DFT results

When KSn2VBr8 [P-1] is calculated with r²SCAN+U+rVV10, the volume is 32 Å³ per atom.

When Sc3Ni4As4 [Immm] is calculated with r2SCAN, the bulk modulus is 139 GPa.

We ran r2SCAN on Y4Ag2AuGa [R-3m] and found that its interband ε2 (0.5 eV) is 62, its interband ε2 (0.75 eV) is 34, its interband ε2 (1 eV) is 20, its interband ε2 (1.25 eV) is 14, its interband ε2 (1.5 eV) is 12 and its interband ε2 (2 eV) is 11.

We ran r²SCAN with spin–orbit coupling on MnSn2(BO3)2 [C2/m] and found that its magnetic anisotropy constant is 0.071 MJ/m³ and its magnetic anisotropy energy is 0.064 meV per magnetic atom.

When Sr3Au6Sn5 [Pmmn] is calculated with r2SCAN, the energy of formation is -0.6 eV per atom.

When Rb4La3NpSe8 [R-3m] is calculated with HSE06, the computed band gap is 2.1 eV.

When Sc2Ni3 [Immm] is calculated with r2SCAN, the volume is 15 Å³ per atom.

We ran r²SCAN+rVV10 on Na3Tl3CdCl8 [R-3m] and found that its field gradient Vzz (Cd) is 0.96 ×10²¹ V/m² and its field gradient's asymmetry (Cd) is 0.00.

When Tl2ReBr2Cl4 [I4/mmm] is calculated with r²SCAN+rVV10, the quadrupole coupling size (Cl) is 25.5 MHz and the highest NQR line (Cl) is 12.8 MHz.

We ran r²SCAN+rVV10 on C11H19ClNNbOSi [P-1] and found that its electron mass (along a) is 7.7 m_e.

When HfZr4Ru [C2/m] is calculated with r2SCAN, the mean Bader charge (Hf) is 0.53 e, the mean Bader charge (Zr) is 0.49 e and the mean Bader charge (Ru) is -2.48 e.

We ran HSE06 on Cs2LiHSe [Amm2] and found that its computed least direct gap is 3.26 eV and its computed band gap with spin-orbit coupling is 3.13 eV.

When Mn6AlGe [P4/mmm] is calculated with r2SCAN, the site moments (Al) is 0.06 μB and the site moments (Ge) is -0.05 μB.

We ran r2SCAN on Sc4CuC2 [Cmcm] and found that its net moment is 0.0 μB per atom.

When AuIr2S4 [Fd-3m] is calculated with r2SCAN, the elastic constant (C11) is 165 GPa, the elastic constant (C12) is 111 GPa and the elastic constant (C44) is 35.8 GPa.

When CoOs2F12 [P-1] is calculated with r²SCAN+U+rVV10 shifted to the HSE06 gap, the refractive index at 589 nm (at 46° from c) is 1.73, the refractive index at 589 nm (at 43° from b) is 1.75 and the refractive index at 589 nm (at 53° from b) is 1.75.

When Sr2Ge [Fm-3m] is calculated with r2SCAN, the volume is 37 Å³ per atom. When Sr2Ge (Pnma) is measured, the volume is 33.67 Å³/atom (diffraction).

When CsNaHfO3 [Cmcm] is calculated with r²SCAN with spin–orbit coupling, the r2SCAN gap with the coupling is 4.59 eV.

We ran r2SCAN on LaRh2Ir [R-3m] and found that its interband ε2 (0.5 eV) is 105, its interband ε2 (0.75 eV) is 68, its interband ε2 (1 eV) is 48, its interband ε2 (1.25 eV) is 48, its interband ε2 (1.5 eV) is 43 and its interband ε2 (2 eV) is 26.

When RbK2TcO4 [I-42m] is calculated with r²SCAN shifted to the HSE06 gap, the computed onset above band gap is 0.45 eV, the onset of direct absorption at 10 per μm is 2.87 eV, the direct absorption at 589 nm is 0.00 per μm and the efficiency of an ideal solar cell 0.5 μm thick by direct absorption is 6.2 %.

We ran r2SCAN on Hf2TiP2 [P4/mbm] and found that its electrons per atom (filled shells, Hf 5d) is 3.3, its band centre from the Fermi level (filled shells, Hf 5d) is -3.23 eV, its electrons per atom (filled shells, Ti 3d) is 3.0, its band centre from the Fermi level (filled shells, Ti 3d) is -1.84 eV, its electrons per atom (filled shells, P 3p) is 3.7 and its band centre from the Fermi level (filled shells, P 3p) is -4.90 eV.

We ran r2SCAN on YCu2GaAl [Imm2] and found that its interband ε2 (3 eV) is 11 and its interband ε2 (5 eV) is 8.4.

We ran r2SCAN on potassium octafluororhenate(VI) [Pnma] and found that its site moments (Re) is 0.49 μB.

We ran r2SCAN on Y6TeSe3S2 [C2/m] and found that its states at the Fermi level is 0.45 per eV per atom.